DFT results

crystal	space group	system	theory	remark	result	measured
SnHg4GeSe8	No. 5	neutral v_Hg (site 3 of 3), pure-element reservoirs, 28-atom supercell	GGA-PBEsol	doubtful: it includes the strain energy of another functional's geometry	formation energy 1.90 eV	-
alpha-quartz GeO2	P3221	N substituting for O, 5.56% N	GGA-PBEsol	-	net spin moment of the cell 1 μB; largest spin moment on one atom 0.308 μB	-
disilicon dinitride oxide (Si2N2O)	No. 36	(1 1 0) surface, 4.7 Å slab	RPBE	-	electron affinity 3.29 eV	-
B1 lithium chloride	-	(1 1 0) surface, 10.7 Å slab	HSE06+D3(BJ)	-	theoretical smallest direct gap 6.386 eV	bulk LiCl (Fm-3m): band gap 9.5 eV (approximate, exciton absorption not clearly separated, optical absorption)
L12 Au3Ag	No. 221	-	GGA-PBEsol	-	longitudinal speed of sound in a polycrystal 3.421 km/s; transverse speed of sound in a polycrystal 1.326 km/s; elastic Debye temperature 174.5 K	-
TiNb2TaC4	P2/m	-	rev-vdW-DF2	-	density of states within about 0.4 eV of the Fermi level 0.342 states/eV per atom	-
VZrC2	No. 166	(11-20) surface, 6.2 Å slab	MACE-MPA-0 (machine-learned potential)	-	surface energy 2.48 J/m2	-
tetragonal rutile vanadium dioxide	-	-	GGA-PBEsol	-	net magnetic moment 0.33 μB/atom	-
AlGaCu2O4	No. 12	neutral v_Al, biaxially strained by +2.4% in the (10-10) plane, supercell of 32 atoms, pure-element chemical potentials	SevenNet-0+D3(BJ) (machine-learned potential)	-	formation energy 9.41 eV	-
tungsten disulfide (WS2)	No. 194	nanosheet, 1 layer thick	LDA	-	electron affinity 4.04 eV	WS2 (R3m): electron affinity 3.62 eV (film, 1 layer, inverse photoemission with UPS)
Ge4Si3C	P3m1	-	r²SCAN	-	density of states within about 0.4 eV of the Fermi level 0.089 states/eV per atom	-
HfTi3N4	Pm-3m	-	WC	-	density of states within about 0.4 eV of the Fermi level 0.404 states/eV per atom	-
Pb2PF	No. 166	S_P, x_S = 12.5%	rSCAN	doubtful	density of states within about 0.4 eV of the Fermi level 0.140 states/eV per atom	-
SnHfO4	No. 65	(1 0 0) surface, 13.6 Å slab	GGA-PBEsol	-	electron affinity 6.08 eV	-
Mo4S5Se3	P3m1	Sb substituting for Se (site 3 of 3), 1 in 9	PBE+D3(BJ)	doubtful: the moment doesn't fit the electron count, so bands are partly filled on this k-mesh	net spin moment of the cell 0.518 μB; largest spin moment on one atom 0.066 μB	-
α2-trititanium aluminide	-	Ta_Ti, -2.25% biaxial strain in the (0001) plane, 1/18 doping	vdW-DF-C09	doubtful: it includes the strain energy of another functional's geometry	substitution energy 0.22 eV	-